DFT results

crystal; symmetry; system; experiment; method; remark; result
Al2B4N5As; P3m1; -; -; LDA; -; average DOS within approximately ±0.4 eV of the Fermi level 0.152 states/eV per atom
fcc Ni; -; Fmmm input geometry; transverse speed of sound 2.96 km/s (polycrystal, 293 K), Debye temperature 450 K (low-temperature value); LDA; -; "polycrystalline transverse sound velocity 3.432 km s⁻¹; elastic-constant Debye temperature TD 528.9 K"
NaW3O9; P6/mmm; -; -; PBE; -; ΔEf -2.13 eV per atom
TiPtSe2Te2; P-3m1; at p = 3 GPa; -; LDA; -; "average DOS within approximately ±0.2 eV of the Fermi level 0.656 states/eV per atom; maximum atom-resolved spin moment 0.001 μ_B"
Al2AsPO8; I-4; +2.4% biaxial strain in the (001) plane, other dimensions held; -; PBE; -; calculated energy gap 4.64 eV
Ba2ZrTiO6; P4/mmm; at p = 4 GPa; -; LDA; -; "a 4.036 angstrom; unit-cell parameter c 8.004 angstrom; density ρ 6.493 g/cm³; mean nearest-neighbour distance 2.138 angstrom; shortest Zr nearest-neighbour distance 2.018 angstrom; longest Zr bond length in the first coordination shell 2.094 angstrom"
wurtzite ZnTe; P63mc; -; ZnTe (P63mc): band gap 2.3 eV (nanostructure, micro-photoluminescence of single nanowires at room temperature); HSE06@PBE; -; calculated energy gap 2.22 eV
Si9Ge3N16; P1; -; -; r2SCAN; -; "lowest ω_opt(Γ) (< 0 if imaginary) 159.3 cm-1; mean high-frequency relative permittivity 4.195; n_avg (long-wavelength limit, mean over directions) 2.048"
WPI; P-6m2; -; -; rev-vdW-DF2; -; "density ρ 9.290 g/cm³; mean nearest-neighbour distance 2.631 angstrom; a 3.375 angstrom; unit-cell parameter c 12.39 angstrom; average distance from the W site to its 6 nearest neighbors 2.631 angstrom"
NbW2ReS8; Pmm2; -; -; LDA; doubtful: it includes the strain energy of another functional's geometry; ΔEf -1.06 eV per atom
MnPtNi2; Pmmm; -; -; PBE; -; "density ρ 11.89 g/cm³; mean nearest-neighbour distance 2.590 angstrom; a 2.694 angstrom; unit cell dimension b 3.630 angstrom; unit-cell parameter c 5.248 angstrom; average distance from the Mn site to its 12 nearest neighbors 2.619 angstrom"
ZrPtSe4; P-3m1; -2% strain applied along the [11-20] axis; -; PBE+D3(BJ); -; "average DOS within approximately ±0.2 eV of the Fermi level 0.176 states/eV per atom; strain-induced change in total energy 3.285 meV atom⁻¹; tension-positive uniaxial stress -2.347 GPa"